Simulation summary

TiRh (P4/mmm); BLYP; average volume per atom 15.6 Å3/atom; vs expt.: volume 14.95 Å³/atom (diffraction)